According to Boltzmann equation in r2SCAN+U, Y2MoO5 (No. 62) (remark: without scattering by spins) has a κL,max/κL,min at 300 K from the r²SCAN+U phonon BTE of 1.38, a lattice thermal conductivity along the least conductive direction at 300 K (BTE, r2SCAN+U) of 7.24 W/m·K and a mean phonon thermal conductivity κph at 300 K calculated using r2SCAN with a Hubbard U correction of 8.26 W/m·K. At the r2SCAN+rVV10 level, AgHg2AlSe4 (No. 121) shows a volumetric mass density of 6.66 g/cm³, an energy relative to competing phases of 17 meV/atom and an E_coh of 2.85 eV atom⁻¹. At the r2SCAN level, a (20-21)-oriented Ti3C2P surface (No. 194) shows a γ_surf of 2.05 J/m^2. At the r2SCAN level, the (331) surface of Cu2MnSn (Fm-3m) shows a workfunction of 4.21 eV. At the r2SCAN level, TaMoNi6 (Pmm2) shows an E_f of -0.20 eV atom⁻¹. At the HSE06 level, pyrochlore gadolinium zirconate shows a birefringence Δn (λ = 193 nm, HSE06 bands) of 0.002 and a HSE06 refractive index at 193 nm of 2.71. According to r2SCAN+U, NaCuO (No. 139) has a volumetric mass density of 3.80 g/cm³ and an energy relative to competing phases of -57 meV/atom. At the r2SCAN level, a (301)-oriented MgZr8 surface (No. 139) shows a workfunction of 4.13 eV. At the isotropic Eliashberg theory in r2SCAN level, Na3BaGe3 (No. 176) shows an isotropic Eliashberg Tc (r2SCAN, SOC-corrected where applicable) of 1.3 K. According to r2SCAN, Ag2ZnSiSe4 (No. 82) (gap: own, wavelength: 589, thickness: 500) has a calculated blueshift of the optical absorption onset from the electronic band gap of 0.15 eV, a calculated Kane energy parameter of the lowest vertical band-to-band transition of 2.65 eV, a refractive index n (λ = 589 nm) of 2.85 and a birefringence (λ = 589 nm) of 0.004. According to r2SCAN, B2 iron monosilicide has a bulk elastic modulus of 271 GPa. As measured, FeSi (Pm-3m) has a bulk modulus of 225 GPa (powder, experimental equation of state to 67 GPa). At the r2SCAN level, Na6OTe2 (No. 164) shows a bulk elastic modulus of 27 GPa. According to r2SCAN, Al2VO5 (Cmcm) has an E_f of -3.02 eV atom⁻¹. At the r2SCAN level, MgGa10O16 (No. 160) shows a bulk elastic modulus of 188 GPa. At the phonons alone in r2SCAN, at 300 K level, Ba3Nb2O7 (No. 139) shows an electron mean free path λ (300 K) of 12.4 nm and a resistivity due to electron-phonon scattering at 300 K of 20.39 μΩ·cm. According to r2SCAN, K3Sr3Zn (No. 44) has a maximum magnetic moment on an individual atom of 0.15 μB, a saturation magnetization of 0.00 T and an abs(P(EF)) of 0.00 %.